{"formula": "Sc7GaN8", "sg": "C2/m", "xc": "PBE", "crystal density [g/cc]": 4.563, "average nearest-neighbor distance ⟨d_NN⟩ [angstrom]": 2.232, "a-axis length [angstrom]": 10.50, "lattice parameter b [angstrom]": 3.174, "c-axis lattice parameter [angstrom]": 11.00, "cell angle beta (conventional cell) [°]": 99.63}
{"formula": "HfZrO4", "sg": "P-4m2", "case": "+2.4% biaxial strain in the (100) plane, other dimensions held", "xc": "PBE", "elastic strain energy [meV per atom]": 12.67, "mean biaxial stress (tension positive) [GPa]": 7.139}
{"formula": "C15 CaPt2", "sg": "Fd-3m", "xc": "r2SCAN", "average DOS within approximately ±0.2 eV of the Fermi level [states/eV per atom]": 0.653, "melting temperature [K]": 2158}
{"formula": "NbSeTe", "case": "2D slab", "xc": "PBEsol", "average DOS within approximately ±0.2 eV of the Fermi level [states/eV per atom]": 1.023}
{"formula": "RuRhCo", "sg": "Imm2", "xc": "PET-OMat-S (machine-learned potential)", "lowest optical phonon frequency at Γ (imaginary shown as negative) [cm⁻¹]": 157.7}
{"formula": "wurtzite InP", "sg": "P6_3mc", "xc": "r2SCAN", "a-axis length [angstrom]": 4.169, "c-axis lattice parameter [angstrom]": 6.843, "crystal density [g/cc]": 4.702, "average nearest-neighbor distance ⟨d_NN⟩ [angstrom]": 2.555, "experimental value": "InP (P63mc): a = 4.142, c = 6.801 Å (nanostructure, X-ray diffraction); InP (cubic -43m, F-43m): density = 4787 kg/m³"}
{"formula": "wurtzite ZnS", "sg": "P63mc", "case": "+3.6% shear strain between [11-20] and [1-100]", "xc": "GW (G₀W₀@PBE)", "theoretical direct band gap [eV]": 3.130, "experimental value": "unstrained ZnS (2H, P63mc): band gap = 3.91 eV (2 K, gap at Gamma)"}
{"formula": "Sr5Cr2BiO10", "sg": "I4/mmm", "xc": "PBE+U", "net spin moment [μB/atom]": 0.0}